Simulation summary

In the lab, MgZnO2 (alloy, P63mc) shows a band gap of 4.5 eV (film). We ran PBE on a (010) slab of monoclinic MgZnO2 (Cm) (8.1 Å film) and found that its calculated smallest direct gap is 2.139 eV.

When a neutral O vacancy (site 1 of 3) in RuIr3O8 (Cmmm) (24-atom cell, from the pure elements) is calculated with SCAN (remark: doubtful: it includes the strain energy of another functional's geometry), the defect formation energy is 4.05 eV.

When a (111) slab of fluorite cadmium fluoride (15.9 Å film) is calculated with PET-MAD-S 1.6+D3(BJ) (machine-learned potential), the surface energy is 0.62 J/m2.

We ran r2SCAN+rVV10 on Hf2TaNb2C5 (C2/m) and found that its density of states within about 0.4 eV of the Fermi level is 0.283 states/eV per atom.

When a (10-10) slab of rhombohedral NiFe (R-3m) (4.3 Å film) is calculated with PBEsol, the net moment is 1.76 μB/atom.

When LiCuO (I4/mmm) is measured, the formation enthalpy is -391.1 kJ/mol, or -1.351 eV/atom (powder, 298 K, HCl solution calorimetry at room temperature). We ran PBE on tetragonal LiCuO (I4/mmm) (remark: doubtful: it includes the strain energy of another functional's geometry) and found that its energy of formation is -1.19 eV/atom.

We ran PBE+D3(BJ) on a freestanding sheet of monoclinic HfTiSe2Te2 (P2/m) (1 layer) and found that its mean distance to the nearest neighbour is 2.661 Å, its height between the outermost atoms is 3.674 Å, its lattice constant a is 3.632 Å and its lattice constant b is 6.465 Å.

We ran PBEsol on Fe substituting for Mo in a sheet of MoS2 (1 in 12) and found that its substitution energy is 3.12 eV.

As measured, WSSe (P3m1) has an optical gap of 1.9 eV (film, 1 layer, 0 K, photoluminescence). When Mo_W (next to 6 S) in hexagonal WSSe (P-6m2) (1 in 8) is calculated with PBE+D3(BJ), the calculated widest gap near the Fermi level is 0.772 eV and the calculated gap between filled and empty levels is 0.772 eV.

We ran PBEsol on a (001) slab of orthorhombic Co3B (tricobalt boride) (Pnma) (6.5 Å film) and found that its work function is 5.08 eV.

When a (10-10) slab of hexagonal BaCu (P63/mmc) (3.9 Å film) is calculated with PBE, the surface energy is 0.58 J/m2.

Experiment gives Co (Fm-3m) a mean surface energy of 2.282 J/m² (high temperature, near melting point). We ran EAM (force field) on a (001) slab of fcc cobalt (12.3 Å film) and found that its surface energy is 2.47 J/m2.

We ran HSE06 on La_Sr^{0} in rhombohedral Sr2LaRuO6 (R-3) (30-atom cell) (remark: not the ground state) and found that its net spin moment of the cell is 8 μB and its largest spin moment on one atom is 2.121 μB.

We ran r²SCAN on a (010) slab of orthorhombic HfPtSi2 (Pmc21) (13.6 Å film) and found that its work function is 3.48 eV.

We ran PBE on a neutral Cu vacancy in NaCuAs (P63/mmc) (24-atom cell, from the pure elements) (remark: doubtful) and found that its defect formation energy is 1.01 eV.

When a (11-20) slab of trigonal ZnSiP2 (zinc silicon phosphide) (P3m1) (3.7 Å film) is calculated with PBE+D3(BJ), the electron affinity is 4.24 eV.